Calculated properties

1. GaAl2PAs2 (I-4m2): DFT-LDA computed direct band gap 1.362 eV
2. ordered Ge0.125Si0.875 (P-43m): GGA-PBE computed direct band gap 0.395 eV
3. BN (Fmm2), +2.4% uniaxial strain along [100]: rev-vdW-DF2 average volume per atom 9 A^3/atom [experimental value: unstrained BN (F-43m): volume = 5.91 Å³/atom (diffraction)]
4. HfSe4Ta (P-3m1): rev-vdW-DF2 computed band-gap energy 0.0 eV